Compound  Symmetry  System  Method  Remark  Result  experimental value
hexagonal CsCrSe2O6  No. 186  -  PBE+U  -  maximum site-projected spin moment 2.940 Bohr magnetons  -
BaSrPb2O6  Imm2  +1.5% shear strain between [100] and [010]  WC  -  average electron effective mass 0.44 m₀  -
cubic GeTiO3  No. 221  -  GW (G₀W₀@PBE)  -  calculated Eg^dir 3.371 eV  -
Zr2CoAg  Amm2  -1.5% biaxial strain in the (010) plane  PBE  -  longest center-to-vertex distance in the Ag coordination polyhedron 3.403 angstrom; strain component in the direction normal to (010) 2.316 %  -
antifluorite Na2Se  -  +2% biaxial strain in the (110) plane  LDA  -  average volume per atom 25 Å^3/atom  unstrained Na2Se (Fm-3m): volume 26.31 Å³/atom (diffraction)
monoclinic Nb3WNi4Si4  No. 6  -2.4% biaxial strain in the (001) plane, other dimensions held  LDA  -  DOS near EF (about ±0.4 eV) 0.553 states/eV per atom; energy relative to the unstrained structure 27.48 meV atom⁻¹; average in-plane stress (σxx + σyy)/2 (tensile > 0) -15.18 GPa  -
trigonal CuBiO2  No. 156  at 8 GPa  PBE  doubtful  hole eff. mass (directional harmonic avg.) 1.766 m₀  -
monoclinic Li2ScTaSe4  No. 10  -  PET-OMAD-S (machine-learned potential)  -  average volume per atom 19 Å^3/atom  -
AlN  -  sheet  PBEsol  -  ionization energy 5.4 eV  -
L12 TaIr3  -  +2.25% biaxial strain in the (001) plane, other dimensions held  WC  -  calculated band gap 0.0 eV  -
willemite-II Si3N4  -  -  HSE06@PBE  -  calculated Eg^dir 5.637 eV  Si3N4 (cubic spinel, Fd-3m): band gap 4.8 eV (powder, soft X-ray absorption and emission spectroscopy)
NiAs-type PtSb  P63/mmc  -1% biaxial strain in the (0001) plane  r²SCAN  -  strain component in the direction normal to (0001) 1.020 %  -
hexagonal Zn2SbI  No. 187  at 0.5 GPa  PBE  -  average volume per atom 26 Å^3/atom  -
damiaoite (PtIn2)  -  -  PBEsol  -  average volume per atom 22 Å^3/atom  volume 21.37 Å³/atom (diffraction)
TaV2MoCN3  P3m1  +2.4% biaxial strain in the (0001) plane, other dimensions held  PBEsol  -  calculated band gap 0.0 eV  -
CoAu2Ag  C2/m  +1.6% uniaxial strain along [100], other dimensions held  PBEsol  -  net spin moment 0.4 Bohr magnetons per atom  -